First-principles data

1. Ba4Se3Te (I4/mmm), -0.5% uniaxial strain along [110]: PBEsol lowest zone-center optical phonon frequency (negative if imaginary) 46.68 cm-1, direction-averaged optical dielectric constant 5.715, n<sub>∞</sub> (orientational average) 2.391
2. Ga<sub>3</sub>P<sub>2</sub>As (Imm2, #44): HSE12s calculated smallest valence-to-conduction band gap at the same k-point 2.404 eV
3. Cd2Hg2ZnS5 (R3m), +1.5% biaxial strain in the (0001) plane, other dimensions held: r²SCAN strain-induced change in total energy 4.498 meV atom⁻¹, mean in-plane stress σ<sub>∥</sub> (positive = tensile) 1.910 GPa
4. Sc2Se (I4/mmm): r²SCAN calculated band gap E<sub>g</sub> 0.00 eV
5. Al2TaAsO8 (Cmmm): HISS calculated band gap E<sub>g</sub> 4.05 eV
6. ordered Mg<sub>0.5</sub>Zn<sub>0.5</sub>O (Cmmm, #65), at 3 GPa: PBEsol atomic volume 12.1 Å³ per atom
7. LiYRhAs (F-43m, #216), cell parameters taken from LiYRhSb: HSE06 calculated band gap E<sub>g</sub> 0.00 eV
8. TeO<sub>3</sub> (Pnna, #52): PBEsol atomic volume 13.2 Å³ per atom; vs experiment: TeO3 (R-3c): volume 11.35 Å³/atom (diffraction)
9. beta-cristobalite SiO2 (I-42d): TPSS atomic volume 16.0 Å³ per atom; vs experiment: SiO2 (P3121): volume 12.58 Å³/atom (diffraction)
10. Tl<sub>2</sub>NiBr<sub>5</sub> (I4mm, #107): LDA (remark: doubtful: it includes the strain energy of another functional's geometry) E<sub>f</sub> -0.76 eV atom⁻¹
11. K2NiF4-type Rb<sub>2</sub>ZnF<sub>4</sub>: MACE-MPA-0 (machine-learned potential) lowest zone-center optical phonon frequency (negative if imaginary) 67.65 cm-1
12. Cu<sub>2</sub>MgGeTe<sub>4</sub> (I-42m, #121): vdW-DF-cx (remark: doubtful: it includes the strain energy of another functional's geometry) E<sub>f</sub> -0.19 eV atom⁻¹
13. wurtzite GaP (P6<sub>3</sub>mc, #186), -0.75% isotropic strain within the (11-20) plane: HSE06 calculated band gap E<sub>g</sub> 2.07 eV; vs experiment: GaP (P63mc): band gap 2.19 eV (nanostructure, film, 10 K, photoluminescence excitation)
14. BaAlAu<sub>2</sub>Zn (I-4m2, #119): HSE06 E<sub>f</sub> -0.54 eV atom⁻¹
15. ordered GaP<sub>0.8</sub>Sb<sub>0.2</sub> (R3m, #160): r²SCAN+SOC atomic volume 21.8 Å³ per atom
16. NiCu (Pm-3m, #221): PBEsol atomic volume 10.9 Å³ per atom
17. AlVGe (P4/nmm, #129): r²SCAN average DOS within approximately ±0.2 eV of the Fermi level 0.566 states/eV per atom, orientationally averaged unscreened plasma frequency 2.743 eV, unscreened plasma energy in the basal plane 3.106 eV, c-axis unscreened plasma energy 1.808 eV, bulk resistivity × MFP, directional mean 19.62 10⁻¹⁶ Ω m², ρλ figure of merit for basal-plane transport 15.48 10⁻¹⁶ Ω m²
18. Fr<sub>3</sub>CsPt<sub>2</sub>H<sub>4</sub> (Amm2, #38): HSE06 calculated band gap E<sub>g</sub> 2.05 eV
19. AlGa<sub>5</sub>N<sub>3</sub>P<sub>3</sub> (Cm, #8): HSE06+D3(BJ) E<sub>f</sub> -0.34 eV atom⁻¹
20. chalcopyrite AgGaSe<sub>2</sub> (I-42d, #122), +2.4% strain applied along the [110] axis: DD-r²SCANH calculated smallest valence-to-conduction band gap at the same k-point 1.564 eV; vs experiment: unstrained AgGaSe2 (chalcopyrite, I-42d): band gap 1.83 eV (300 K)
21. K<sub>2</sub>HfTaO<sub>6</sub> (Fm-3m, #225): PBEsol lowest zone-center optical phonon frequency (negative if imaginary) 146.8 cm-1
22. AgCuZnSiSe4 (I-4): r²SCAN density 5.328 g/cm³, average nearest-neighbor distance ⟨d<sub>NN</sub>⟩ 2.380 angstrom, a-axis length 5.674 angstrom, unit-cell edge length c 11.25 angstrom, average nearest-neighbor distance at the 4-coordinate Si site 2.306 angstrom
23. Sr2ScNbO6 (C2/m): BEEF-vdW conduction-band effective mass 0.78 m₀
24. Cd<sub>5</sub>SSe<sub>2</sub>Te<sub>2</sub> (R3m, #160): r²SCAN atomic volume 24.4 Å³ per atom